{"formula": "SnPt3S8", "case": "neutral S vacancy (site 2 of 4) in a sheet, 36-atom cell", "xc": "r2SCAN", "calculated largest eigenvalue gap in the neighborhood of the Fermi level [eV]": 0.837, "calculated HOMO-LUMO gap [eV]": 0.837}
{"formula": "Rb4AuBr3", "sg": "Cmmm, No. 65", "case": "neutral Au on the Br site (site 2 of 2), 32 atoms per supercell", "xc": "HSE06", "calculated largest eigenvalue gap in the neighborhood of the Fermi level [eV]": 3.797, "calculated HOMO-LUMO gap [eV]": 3.797}
{"formula": "InSnGaF6", "sg": "P3, No. 143", "case": "Pb replacing In, 16.7% Pb doping", "xc": "HSE06", "calculated largest eigenvalue gap in the neighborhood of the Fermi level [eV]": 3.616, "calculated HOMO-LUMO gap [eV]": 0.000}
{"formula": "In4GaAs5", "sg": "I-4, No. 82", "xc": "HSE06", "calculated largest eigenvalue gap in the neighborhood of the Fermi level [eV]": 0.593, "calculated HOMO-LUMO gap [eV]": 0.593, "experiment": "In0.8Ga0.2As (alloy, zinc blende, F-43m): band gap 0.55 eV (film, 77 K, photoluminescence)"}
{"formula": "SrPb2Ti3O9", "sg": "Pm", "case": "neutral Ti vacancy (site 2 of 3), 30-atom cell", "xc": "r2SCAN50", "calculated largest eigenvalue gap in the neighborhood of the Fermi level [eV]": 4.980, "calculated HOMO-LUMO gap [eV]": 4.980}
{"formula": "Sr3V2O8", "sg": "R-3m", "case": "Na substituting for Sr (10-fold site), 1 in 6", "xc": "HSE06", "calculated largest eigenvalue gap in the neighborhood of the Fermi level [eV]": 4.237, "calculated HOMO-LUMO gap [eV]": 0.000, "experiment": "undoped Sr3V2O8 (rhombohedral, R-3m): optical gap 3.85 eV (fundamental absorption boundary, optical absorption)"}
{"formula": "sulfur", "sg": "P32, No. 145", "xc": "HSE06+D3(BJ)", "calculated largest eigenvalue gap in the neighborhood of the Fermi level [eV]": 3.048, "calculated HOMO-LUMO gap [eV]": 3.048, "experiment": "S (orthorhombic, Fddd): band gap 2.6 eV"}
{"formula": "Y6ScInN8", "sg": "P2/m, No. 10", "case": "neutral Y vacancy defect (site 3 of 4), 32 atoms per supercell", "xc": "HSE06", "calculated largest eigenvalue gap in the neighborhood of the Fermi level [eV]": 1.876, "calculated HOMO-LUMO gap [eV]": 0.000}